{"formula": "La2RuCuC (lanthanum ruthenium copper carbide)", "sg": "P4/mmm", "xc": "HISS", "calculated band gap [eV]": 0.00}
{"formula": "AlSiCN", "sg": "P3m1", "case": "pressure: 4 GPa", "xc": "DD-PBE0", "calculated band gap [eV]": 4.60}
{"formula": "Ba4Pt2ZnCuSb4", "sg": "Imm2", "case": "-2% uniaxial strain along [001]", "xc": "DFT-HSE06", "calculated band gap [eV]": 0.00}
{"formula": "MgBe3Se4 (magnesium beryllium selenide)", "sg": "P-43m", "xc": "GW (G₀W₀@r2SCAN)", "calculated band gap [eV]": 4.15}
{"formula": "epsilon-InSe", "sg": "P-6m2", "xc": "HSE06+D3", "calculated band gap [eV]": 1.22, "measured": "band gap = 1.31 eV (4 K, near-band-edge photoluminescence peak)"}
{"formula": "AlIn3P3Sb", "sg": "Cm", "xc": "DFT-r2SCAN", "calculated band gap [eV]": 0.47}
{"formula": "Mg6ZrTe8", "sg": "Fm-3m", "xc": "PBE0", "calculated band gap [eV]": 1.48}
{"formula": "Pd2SrSiAs", "sg": "I4mm", "xc": "DFT-HSE06", "calculated band gap [eV]": 0.00}
{"formula": "TiMoAl", "sg": "P63/mmc", "case": "on the lattice of TiNbAl", "xc": "HISS", "calculated band gap [eV]": 0.00}
{"formula": "CsRbOsO4 (cesium rubidium osmium oxide)", "sg": "I-4", "xc": "SCAN+rVV10", "calculated band gap [eV]": 1.76}
{"formula": "In6P3AsSb2", "sg": "P3m1", "xc": "r2SCAN+D3(BJ)-ATM+SOC", "calculated band gap [eV]": 0.00}
{"formula": "Ag2Zn3 intermetallic", "sg": "R-3m", "xc": "r2SCAN+D3(BJ)", "calculated band gap [eV]": 0.00}
{"formula": "Cs2YbCl4", "sg": "I4/mmm", "case": "-0.75% biaxial strain in the (001) plane", "xc": "DFT-PBEsol", "remark": "doubtful; 4f levels left out", "calculated band gap [eV]": 5.20}
{"formula": "BiIn2Ni4Ti4Sb", "sg": "I-4", "case": "under biaxial strain of -1% in the (001) plane", "xc": "GW (G₀W₀@r2SCAN)", "calculated band gap [eV]": 0.74}
{"formula": "α-SnS", "case": "under biaxial strain of +2% in the (100) plane", "xc": "DFT-HSE06", "remark": "doubtful: the result may owe much to the strain of another method's geometry", "calculated band gap [eV]": 1.65, "measured": "unstrained SnS (Pnma): band gap = 1.08 eV (300 K, optical absorption)"}
{"formula": "GeSiC2", "sg": "R3m", "xc": "DFT-PBEsol", "calculated band gap [eV]": 0.23}
{"formula": "AlIn2BAs4", "sg": "Amm2", "case": "pressure: 3 GPa", "xc": "DFT-PBEsol", "calculated band gap [eV]": 0.00}
{"formula": "α-WP2", "case": "[100], [010] shear strain component = +5.4%", "xc": "EV93", "calculated band gap [eV]": 0.00, "measured": "unstrained WP2 (Cmc21): band gap = 0 eV (a metal, no gap)"}
{"formula": "ScAlN2", "sg": "P3m1", "case": "-2.25% uniaxial strain along [11-20]", "xc": "DFT-HSE06", "calculated band gap [eV]": 4.34}
{"formula": "BaPtSi3 (barium platinum silicide)", "sg": "I4mm", "xc": "optB86b-vdW", "calculated band gap [eV]": 0.00, "measured": "band gap = 0 eV (BaNiSn3 type, a metal, no gap)"}
{"formula": "Sr3CaSe8 (strontium calcium selenide)", "sg": "P2", "case": "ε = +2.4% along [001], all other strain components zero", "xc": "TPSSh", "calculated band gap [eV]": 1.37}
{"formula": "zinc-blende MgSe", "sg": "F-43m", "xc": "DD-r2SCANH", "calculated band gap [eV]": 4.47, "measured": "band gap = 4.0 eV (zincblende)"}
{"formula": "AgCuZnGeTe4", "sg": "I-4", "case": "-0.75% biaxial strain in the (001) plane", "xc": "DFT-HSE06", "remark": "doubtful", "calculated band gap [eV]": 0.43}
{"formula": "Ir2Rh2Cu", "sg": "Cm", "case": "at 10 GPa", "xc": "DFT-PBEsol", "calculated band gap [eV]": 0.00}
{"formula": "CaAg2Ga3", "sg": "P6/mmm", "case": "on the lattice of CaPd2Ga3", "xc": "DFT-PBEsol", "calculated band gap [eV]": 0.00}
{"formula": "Hf2AlN3", "sg": "Immm", "xc": "r2SCAN-L", "calculated band gap [eV]": 0.00}
{"formula": "Al3In3Sb2As4", "sg": "P3m1", "xc": "B1WC", "calculated band gap [eV]": 1.00}
{"formula": "Cs2K2ZnSb2 (cesium potassium zinc antimonide)", "sg": "R-3m", "xc": "SOGGA", "calculated band gap [eV]": 1.02}
{"formula": "VWMo2Si8 (vanadium tungsten molybdenum silicide)", "sg": "Pmmm", "xc": "DFT (LDA)", "calculated band gap [eV]": 0.00}
{"formula": "β-Sn", "case": "ε_[110] = +1.5%, uniaxial", "xc": "DFT-HSE06", "calculated band gap [eV]": 0.00, "measured": "unstrained Sn (I41/amd): band gap = 0 eV (a metal, no gap)"}
{"formula": "YMgAl intermetallic", "sg": "Imma", "xc": "DFT-HSE06", "calculated band gap [eV]": 0.00}
{"formula": "scheelite-type ScVO4", "sg": "I41/a", "case": "+0.75% biaxial strain in the (001) plane", "xc": "DFT-HSE06", "calculated band gap [eV]": 3.96, "measured": "unstrained ScVO4 (I41/amd): optical gap = 3.49 eV (77 K, lowest band of the luminescence excitation spectrum)"}